Calculated properties

KRbPdO$_{2}$ (potassium rubidium palladium oxide) in No. 12 was studied in TASK, where its calculated band gap E$_{g}$ equals 1.80 eV.
SnZr3S8 in C2/m was studied in rVV10, where its lowest zone-centre optic mode frequency (negative when imaginary) equals 26.66 cm^-1.
the Ni-Au-Cu compound Ni$_{2}$AuCu in No. 65 was studied in PBEsol, where its density of electronic states g(E) within roughly 0.2 eV on either side of the Fermi level equals 1.213 states/eV per atom, its spin polarization near the Fermi level equals -43.90 %, its G$_{Hill}$ equals 68.62 GPa, its E$_{VRH}$ equals 184.4 GPa, its highest spin moment of any atom equals 0.258 μB and its intraband plasma frequency ω$_{p}$ (isotropic average) equals 5.546 eV.
VPdSb (vanadium palladium antimonide) in No. 216 (external pressure of 2.5 GPa) was studied in HSE06, where its density of electronic states g(E) within roughly 0.2 eV on either side of the Fermi level equals 0.191 states/eV per atom, its spin polarization near the Fermi level equals 43.10 % and its highest spin moment of any atom equals 2.296 μB.
BaTiAs$_{2}$O$_{8}$ in No. 12 was studied in vdW-DF2, where its volume per atom equals 15.9 A^3/atom.
Within HSEsol, 2H-MoTe2 in P63/mmc (+4.5% shear strain between [1-100] and [0001]) is found to have a calculated E$_{g}$ (direct) of 1.403 eV. Experiment gives unstrained MoTe2 (P63/mmc) a smallest direct gap of 1.03 eV (room-temperature photoluminescence).
ilmenite-type MgGeO3 in R-3 was studied in PET-OMAD-S (machine-learned potential), where its B$_{0}$ equals 174 GPa. Measurements on it find a bulk modulus of 195 GPa (ilmenite, powder, isothermal, diamond anvil cell XRD).
Within PBEsol, YPdP (yttrium palladium phosphide) in No. 216 (remark: without LO-TO splitting) is found to have a highest-frequency Γ mode without LO–TO splitting of 226 cm^-1.
the La-Pt-Cu compound La$_{2}$PtCu in No. 38 (ε$_{biax}$ = -3.6% in the (100) plane) was studied in r2SCAN, where its volume per atom equals 24.6 A^3/atom.
Within PBEsol+SOC, the Ti-Nb-Co compound Ti$_{4}$NbCo$_{3}$ in No. 123 is found to have a net magnetic moment μ of 0.24 μB per atom.
Ag2B2TeS2Se in C2 (+1.2% biaxial strain in the (001) plane) was studied in PBEsol, where its calculated band gap E$_{g}$ equals 0.97 eV.
Within mBEEF, La2IrAg in R3m (remark: doubtful: it includes the strain energy of another functional's geometry) is found to have a formation energy from the elements of -0.57 eV/atom.
ordered HgSe$_{0.5}$Te$_{0.5}$ in No. 156 (uniaxial strain ε = +1.5% along [1$\bar{1}$00]) was studied in Stillinger-Weber (force field) (remark: without LO-TO splitting), where its highest-frequency Γ mode without LO–TO splitting equals 207 cm^-1.
Within HSE06+D3, SiBr3 in R-3 (at 3 GPa) is found to have a unit cell dimension a of 6.256 angstrom, a c-axis lattice parameter of 20.16 angstrom, a density of 3.905 g cm⁻³, an average nearest-neighbor distance ⟨d$_{NN}$⟩ of 2.184 angstrom, a smallest first-neighbour distance of bromine of 2.184 angstrom and a distance from Br to its farthest first-shell neighbor of 2.184 angstrom.
SnZn$_{4}$Se$_{5}$ (tin zinc selenide) in No. 82 was studied in LDA, where its formation energy from the elements equals -0.51 eV/atom.
CsKH2S2 in Pm (-1% biaxial strain in the (100) plane) was studied in GW (G0W0 from HSE06), where its calculated band gap E$_{g}$ equals 5.78 eV.
Within PET-OMAD-S (machine-learned potential), the Ta-Rh compound TaRh$_{2}$ in No. 65 ((001) in-plane biaxial strain of +1.6%, no out-of-plane cell relaxation) (remark: without LO-TO splitting) is found to have a highest-frequency Γ mode without LO–TO splitting of 214 cm^-1.
Sc2Sn in P63/mmc was studied in HSE12+SOC, where its calculated band gap E$_{g}$ equals 0.00 eV.
Cd$_{2}$HgZn$_{3}$Se$_{6}$ (cadmium mercury zinc selenide) in No. 156 was studied in vdW-DF-C09, where its calculated E$_{g}$ (direct) equals 0.393 eV.
Within WC, ordered Sn$_{0.75}$Ge$_{0.25}$O$_{2}$ in No. 47 is found to have a calculated band gap E$_{g}$ of 0.92 eV.
Within PET-MAD-S 1.6 (machine-learned potential), In2GaAsSb2 in P-4m2 (at 4 GPa) is found to have a lowest zone-centre optic mode frequency (negative when imaginary) of 31.07 cm^-1.
Within HSE06, CdTi4SnC2 in P-6m2 is found to have a density of electronic states g(E) within roughly 0.2 eV on either side of the Fermi level of 0.274 states/eV per atom.
Al$_{2}$TeSBr$_{2}$ in No. 2 was studied in SCAN+rVV10, where its directional harmonic mean hole mass ⟨1/m$_{h}$*⟩⁻¹ equals 1.100 m_0.
Within PBEsol, Ba$_{3}$Sr$_{2}$N$_{2}$S$_{2}$ in No. 8 is found to have a volume per atom of 27.3 A^3/atom.